M06-2X run on BGaAlP₃ (space group P3m1) finished: theoretical minimum direct band gap = 4.107 eV
HISS run on InSeS (space group P2₁/c) finished: theoretical minimum direct band gap = 2.792 eV
DD-r2SCANH run on lanthanum orthoniobate (space group Cmc2₁) finished: theoretical minimum direct band gap = 5.253 eV [measured: LaNbO4 (monoclinic fergusonite, C2/c): band gap 4.35 eV (powder, UV-vis diffuse reflectance)]
SCAN run on chalcopyrite CuGaTe2 (space group I-42d), +3% uniaxial strain along [100] finished: theoretical minimum direct band gap = 0.410 eV [measured: unstrained CuGaTe2 (chalcopyrite, I-42d): band gap 1.24 eV]
r2SCAN+D3(BJ) run on WMoS₄ (space group P-6m2), -3% strain applied along the [11-20] axis finished: theoretical minimum direct band gap = 1.716 eV [measured: unstrained Mo0.5W0.5S2 (alloy, P63/mmc): smallest direct gap 1.86 eV (300 K, A exciton transition energy, exciton binding not added)]
HSE06 hybrid DFT run on BSiAsN₄ (space group R3), same cell size and shape as BSiPN₄ finished: theoretical minimum direct band gap = 6.277 eV
r2SCAN meta-GGA run on CaCdNH (space group P6₃mc) finished: theoretical minimum direct band gap = 1.661 eV
HSE06 hybrid DFT run on NaGaSTe (space group Cc) finished: theoretical minimum direct band gap = 2.928 eV, isotropic shear modulus μ (Hill approximation) = 11.31 GPa, Young's modulus E in the Hill approximation = 30.04 GPa, isotropic Poisson ratio (VRH) = 0.328, longitudinal wave velocity of the polycrystalline aggregate = 3.440 km/s, transverse elastic wave velocity in the polycrystal = 1.739 km/s
DFT (PBEsol) run on Sc₂C₃N₆ (space group C2/m) finished: theoretical minimum direct band gap = 2.081 eV
HSE06 hybrid DFT run on LiNbSO₆ (space group R3) finished: theoretical minimum direct band gap = 4.181 eV
HSE06 hybrid DFT run on Mg2Si2PSbAs2 (space group C2), +3% biaxial strain in the (001) plane, other dimensions held finished: theoretical minimum direct band gap = 1.552 eV
DD-RSH-CAM run on Hf₂TiS₆ (space group P-3m1), (0001) biaxial strain, ε_∥ = +2%, ε_⊥ = 0 finished: theoretical minimum direct band gap = 1.762 eV